Simulation summary

| Crystal | Space group | System | Theory | Remark | Result | experiment |
|---|---|---|---|---|---|---|
| ordered InAl<sub>0.75</sub>Ga<sub>0.25</sub>O<sub>3</sub> | R3 | - | GGA-PBE | - | mass per unit volume 6.177 g/cm³; avg. NN distance r<sub>NN</sub> 1.963 Å; lattice parameter a 5.228 Å; c 27.32 Å; average nearest-neighbor distance around Al (CN = 6) 1.967 Å; average nearest-neighbor distance around Ga (CN = 6) 2.034 Å | - |
| ZrSSe | P-3m1 | sheet, 3 layers | PBE+D3(BJ) | doubtful | ionization potential (IP) 5.99 eV | - |
| (1 1 0) FeSi-type PtAl surface | - | 6.9 Å thick film | r²SCAN | - | work function Φ 4.62 eV | - |
| rocksalt PbSe | Fm-3m | point defect Se<sub>Pb</sub><sup>×</sup>, 32-atom simulation cell | HSEsol | - | calculated energy of the lowest unoccupied state relative to the highest occupied state 0.000 eV; net spin magnetisation per cell 2 μ_B; max. atomic spin moment m<sub>s</sub> 0.825 μ_B | - |
| BN | Fmm2 | sheet, 3 layers | rev-vdW-DF2 | - | cleavage energy 0.37 J/m2 | - |
| ordered Ta<sub>0.5</sub>Nb<sub>0.5</sub>AsO<sub>5</sub> | P4mm | - | SevenNet-0 (machine-learned potential) | - | bulk modulus B<sub>0</sub> 105 GPa | - |
| ZnBi2Se4 | R-3m | sheet, 2 layers | LDA+U | - | calculated lowest direct band-gap energy E<sub>dir</sub> 0.490 eV | - |
| TaNbN | P31m | - | r²SCAN | - | lattice parameter a 5.299 Å; c 4.958 Å; mass per unit volume 11.89 g/cm³; avg. NN distance r<sub>NN</sub> 2.152 Å; average nearest-neighbor distance around N (CN = 6) 2.161 Å | - |
| Ta<sub>2</sub>O<sub>5</sub> | Pbam | - | B3LYP | - | calculated maximum gap around the Fermi energy 4.694 eV; calculated energy of the lowest unoccupied state relative to the highest occupied state 4.694 eV | Ta2O5 (phase not stated): band gap 4.0 eV (approximate) |
| W2MoSi6 | I4/mmm | (110) surface, 9.1 Å film | optB88-vdW | - | density of states N(E) averaged over approximately E<sub>F</sub> ± 0.2 eV 0.456 states/eV per atom | - |
| Ni2GeSi | P21 | (100) surface, 13.7 Å film | SevenNet-0 (machine-learned potential) | - | γ<sub>surf</sub> 0.31 J/m2 | - |
| (0 1 0) Ag<sub>2</sub>CuSn surface | P2<sub>1</sub>/m | 9.3 Å thick film | r²SCAN | - | density of states N(E) averaged over approximately E<sub>F</sub> ± 0.2 eV 0.268 states/eV per atom | - |
| PbSnSe2Te | R3m | sheet, 1 layer | rVV10 | doubtful | work function Φ 5.09 eV | - |
| ordered ZrPtSi<sub>1.5</sub>Ge<sub>0.5</sub> | Pmm2 | - | GGA-PBE | - | calculated bandgap 0.00 eV | - |
| SrCdF4 | R-3m | - | DFT-LDA | - | volume 13.9 Å³ per atom | - |
| Cd3ZnSe4 | Amm2 | - | r²SCAN | - | calculated bandgap 1.08 eV | - |
| Sn2SiGe3 | Cmc21 | - | GGA-PBE | - | average nearest-neighbor distance around Sn (CN = 4) 2.684 Å | - |
| ordered Ge<sub>0.75</sub>Si<sub>0.25</sub> | R-3m | point defect V<sub>Si</sub><sup>×</sup>, supercell of 32 atoms, under germanium-rich conditions | GGA-PBEsol | doubtful | formation enthalpy 2.09 eV | - |
| (11-20) ZnGeN<sub>2</sub> surface | R3m | 8.1 Å thick film | GGA-PBE | - | avg. NN distance r<sub>NN</sub> 1.865 Å; slab thickness between the outermost nuclei 7.011 Å; minimum interatomic distance 1.754 Å | - |
| (1 1 0) TiGeSi surface | F222 | 6.3 Å thick film | GGA-PBEsol | - | work function Φ 4.69 eV | - |
| (1 1 0) MnNiAlSi surface | F-43m | 4.0 Å thick film | GGA-PBE | - | net magnetization 0.78 μ_B/atom | - |
| ordered TiSi<sub>0.5</sub>Ge<sub>0.5</sub> | P2/m | point defect V<sub>Si</sub><sup>×</sup>, biaxial ε<sub>∥</sub> = +1.5%, (001) plane in the ordered lattice's basis, cell size 24 atoms | GGA-PBEsol | - | average outward movement of the atoms coordinating the defect site -0.014 Å; maximum host-atom displacement Δr<sub>max</sub> 0.055 Å | - |
| ordered Mg<sub>0.4</sub>Hg<sub>0.2</sub>Zn<sub>0.4</sub>Te | R3m | - | GGA-PBE | - | lowest zone-centre optic mode frequency (negative when imaginary) 16.78 cm^-1 | - |
| rhombohedral CsGeI<sub>3</sub> | - | point defect V<sub>I</sub><sup>×</sup>, 45-atom simulation cell | r²SCAN+rVV10 | - | calculated maximum gap around the Fermi energy 1.203 eV; calculated energy of the lowest unoccupied state relative to the highest occupied state 0.000 eV | undoped CsGeI3 (R3m): band gap 1.63 eV |